First-principles data

Cs3Ce2AgSe6 in C2/m | r2SCAN+rVV10 | atomic volume: 32 Å³ per atom
Ca₂Ag₂Al₃ in C2/m, monoclinic | DFT (r2SCAN) | atomic volume: 21 Å³ per atom
SrZnCr₂O₈ in R3̄, rhombohedral | DFT (r2SCAN) | atomic volume: 12 Å³ per atom
NaTcMnAs2 in I-4m2 | DFT (r2SCAN) | atomic volume: 19 Å³ per atom
Na₄YNp₃Se₈ in R3̄m, rhombohedral | r2SCAN+rVV10 | atomic volume: 26 Å³ per atom
PdSnSb in F4̄3m, cubic | DFT (r2SCAN) | atomic volume: 23 Å³ per atom
Cs₂NaScBi₂ in Ibam, orthorhombic | r2SCAN+rVV10 | atomic volume: 40 Å³ per atom
Pr₂Sm₃NpN₆ in C2/m, monoclinic | DFT (r2SCAN) | atomic volume: 16 Å³ per atom
C₂₂H₃₆CdN₆O₁₀S₄ in P1̄, triclinic | r2SCAN+rVV10 | atomic volume: 9 Å³ per atom
Ru₂I₃Br₃ in Pm, monoclinic | r2SCAN+rVV10 | atomic volume: 30 Å³ per atom
HfPd₉Cu₂ in P4/mmm, tetragonal | DFT (r2SCAN) | atomic volume: 15 Å³ per atom
Pu₂Pt₃Si₅ in Ibam, orthorhombic | DFT (r2SCAN) | atomic volume: 17 Å³ per atom
Y₃ScRh₈ in R3m, rhombohedral | DFT (r2SCAN) | atomic volume: 17 Å³ per atom
SiOF₂ in Pnna, orthorhombic | r2SCAN+rVV10 | atomic volume: 16 Å³ per atom
SrCaZn₂In₂ in P3̄m1, trigonal | DFT (r2SCAN) | atomic volume: 26 Å³ per atom
ZrTi₄Ru₅ in P4/mmm, tetragonal | DFT (r2SCAN) | atomic volume: 15 Å³ per atom
Cr2Pd4Cu3 in C2/m | DFT (r2SCAN) | atomic volume: 14 Å³ per atom
Zr₄RhZn in P4/mmm, tetragonal | DFT (r2SCAN) | atomic volume: 20 Å³ per atom
Co₃O₂F₄ in P2₁, monoclinic | r2SCAN+U | atomic volume: 11 Å³ per atom
Sc₄AsP₂ in Cmcm, orthorhombic | DFT (r2SCAN) | atomic volume: 20 Å³ per atom
Sr₂BeGe₂O₇ in P4̄2₁m, tetragonal | DFT (r2SCAN) | atomic volume: 13 Å³ per atom
SrRhZnGa in R3m | DFT (r2SCAN) | atomic volume: 22 Å³ per atom
HfZr2Co2 in P4/mbm | DFT (r2SCAN) | atomic volume: 18 Å³ per atom
Ba₃Sr₄In₄ in Immm, orthorhombic | DFT (r2SCAN) | atomic volume: 43 Å³ per atom
SnV₂Cl₆ in C2/m, monoclinic | r2SCAN+U+rVV10 | atomic volume: 25 Å³ per atom
Rb₂NaAl₂(PO₄)₃ in P2₁/c, monoclinic | DFT (r2SCAN) | atomic volume: 14 Å³ per atom
Sc₃FeAl₃Si₂ in P6̄2m, hexagonal | DFT (r2SCAN) | atomic volume: 17 Å³ per atom
C₂H₂CdClN₃ in C2/c, monoclinic | r2SCAN+rVV10 | atomic volume: 13 Å³ per atom [observed: volume 13.05 Å³/atom (291 K, diffraction)]
Nb3V3Sb2 in R32 | DFT (r2SCAN) | atomic volume: 17 Å³ per atom
C₆H₈FeN₈O₂S₂ in C2/c, monoclinic | r2SCAN+rVV10 | atomic volume: 11 Å³ per atom [observed: volume 11.49 Å³/atom (120 K, diffraction)]
C₁₃H₉FN₂O₄ in P2₁, monoclinic | r2SCAN+rVV10 | atomic volume: 10 Å³ per atom
TmPaGe₂O₈ in I4̄m2, tetragonal | DFT (r2SCAN) | atomic volume: 13 Å³ per atom